Computed values

GAM predicts that In₂AlCo₄Ge (Pmmm, orthorhombic) (biaxial ε_∥ = +4.5%, (001) plane) has a density of states within about 0.2 eV of the Fermi energy of 0.916 states/eV per atom, an electron spin polarization in an energy window around E_F of -46.48 %, a max. atomic spin moment m_s of 0.903 μB, an E(ε) − E(0) of 45.10 meV per atom and a ⟨σ_∥⟩ (tension positive) of 10.53 GPa.

LDA (VWN) gives Sr2Cu (I4/mcm) (on the lattice of Sr2Au) a density of states within about 0.2 eV of the Fermi energy of 0.868 states/eV per atom.

hybrid DFT (HSE06) predicts that Cu5Ga (Cmmm) has a density of states within about 0.2 eV of the Fermi energy of 0.228 states/eV per atom.

hybrid DFT (HSE06) predicts that Ir₂ZrAs₂ (I4/mmm, tetragonal) has a density of states within about 0.2 eV of the Fermi energy of 0.292 states/eV per atom.

DFT (r2SCAN) gives MnP-type RuP a density of states within about 0.2 eV of the Fermi energy of 0.521 states/eV per atom.

r²SCAN+rVV10 predicts that InAu₂Ba (R3̄m, rhombohedral) has a density of states within about 0.2 eV of the Fermi energy of 0.497 states/eV per atom and a ⟨v_F⟩ of 6.818 10⁵ m/s.

DFT (r2SCAN) predicts that LaRuSi3 (I4mm) has a density of states within about 0.2 eV of the Fermi energy of 0.354 states/eV per atom.

hybrid DFT (HSE06) gives Mo₄W₃Ta₂ (P3̄m1, trigonal) (remark: doubtful) a density of states within about 0.2 eV of the Fermi energy of 0.275 states/eV per atom.

N12 predicts that Zr6GaGe (P-6m2) (remark: doubtful) has a density of states within about 0.2 eV of the Fermi energy of 0.648 states/eV per atom.

WC gives Hf3CB2 (I4/mmm) a density of states within about 0.2 eV of the Fermi energy of 0.420 states/eV per atom.

DFT-PBEsol gives BaMnGe (P4/nmm) (remark: doubtful: it relaxed to a cell whose proportions differ from the given one's by over 8%) a density of states within about 0.2 eV of the Fermi energy of 0.821 states/eV per atom, an electron spin polarization in an energy window around E_F of -40.84 % and a max. atomic spin moment m_s of 2.355 μB. Measurements on it find an ordered moment of 3.7 μB (for Mn, by neutron diffraction).

OFR2 predicts that NiFe₂Hf₃ (P4/mmm, tetragonal) ([100] axis strained uniaxially by +2%) has a density of states within about 0.2 eV of the Fermi energy of 0.818 states/eV per atom, an E(ε) − E(0) of 4.461 meV per atom and a stress along the uniaxial loading direction (positive for tension) of 4.690 GPa.

vdW-DF-cx predicts that IrAg2CuAl4 (P3m1) (+1.6% uniaxial strain along [11-20], other dimensions held) has a density of states within about 0.2 eV of the Fermi energy of 0.241 states/eV per atom.

DFT (r2SCAN) predicts that delta′-NbN (P63/mmc) has a density of states within about 0.2 eV of the Fermi energy of 0.183 states/eV per atom, a ⟨v_F⟩ of 4.490 10⁵ m/s, a Drude ħω_p (rms average over x, y and z) of 3.065 eV, an unscreened plasma energy in the basal plane of 2.881 eV, a Drude plasma energy ħω_p along the c axis of 3.405 eV and a ρ × λ (directional average) of 25.44 10⁻¹⁶ Ω m². Experimentally, NbN (Fm-3m) has a plasma energy of 10.6 eV (film, ellipsometry) and a plasma energy of 7.17 eV (film, 295 K, Drude-Lorentz fit to published optical spectra).

WC predicts that VTiP (P6̄2m, hexagonal) has a density of states within about 0.2 eV of the Fermi energy of 1.251 states/eV per atom.

r²SCAN+rVV10 gives LaZr2Ni (P4/mmm) a density of states within about 0.2 eV of the Fermi energy of 1.163 states/eV per atom and a ⟨v_F⟩ of 2.689 10⁵ m/s.

BEEF-vdW gives SnCuRhMg (F4̄3m, cubic) a density of states within about 0.2 eV of the Fermi energy of 0.427 states/eV per atom, a ⟨v_F⟩ of 7.788 10⁵ m/s, a Voigt–Reuss–Hill shear modulus of 30.89 GPa, a Young's modulus E in the Hill approximation of 84.43 GPa, an elastic stiffness coefficient c11 of 118.3 GPa and an elastic stiffness coefficient c12 of 99.41 GPa.

hybrid DFT (HSE06) gives Bi₅In₂Ga₃ (I4̄m2, tetragonal) a density of states within about 0.2 eV of the Fermi energy of 0.038 states/eV per atom.

hybrid DFT (HSE06) predicts that Ga₂Ir₂YMg (P3̄m1, trigonal) has a density of states within about 0.2 eV of the Fermi energy of 0.157 states/eV per atom.

AM05 gives Al₅Rh₂Ru₃ (P2/m, monoclinic) a density of states within about 0.2 eV of the Fermi energy of 0.555 states/eV per atom.

DFT (r2SCAN) predicts that Rh₂InSi (P4/mmm, tetragonal) (same cell size and shape as MgRh₂Si) has a density of states within about 0.2 eV of the Fermi energy of 0.403 states/eV per atom, a ⟨v_F⟩ of 4.776 10⁵ m/s, a Drude ħω_p (rms average over x, y and z) of 5.446 eV, an unscreened plasma energy in the basal plane of 5.412 eV, a Drude plasma energy ħω_p along the c axis of 5.513 eV and a ρ × λ (directional average) of 12.09 10⁻¹⁶ Ω m².

DFT (r2SCAN) gives CoSn-type InNi a density of states within about 0.2 eV of the Fermi energy of 0.474 states/eV per atom, a Drude ħω_p (rms average over x, y and z) of 5.167 eV, an unscreened plasma energy in the basal plane of 2.969 eV, a Drude plasma energy ħω_p along the c axis of 7.903 eV, a ρ × λ (directional average) of 13.35 10⁻¹⁶ Ω m² and a bulk resistivity × MFP, basal plane of 33.07 10⁻¹⁶ Ω m².

SCAN gives Ir₃Nb (Pm3̄m, cubic) (biaxial ε_∥ = +1.5%, (001) plane) a density of states within about 0.2 eV of the Fermi energy of 0.343 states/eV per atom, a ⟨v_F⟩ of 6.472 10⁵ m/s, an E(ε) − E(0) of 13.05 meV per atom and a ⟨σ_∥⟩ (tension positive) of 9.491 GPa.

r²SCAN+rVV10+SOC predicts that BaRhIrGa2 (I-4m2) has a density of states within about 0.2 eV of the Fermi energy of 0.299 states/eV per atom.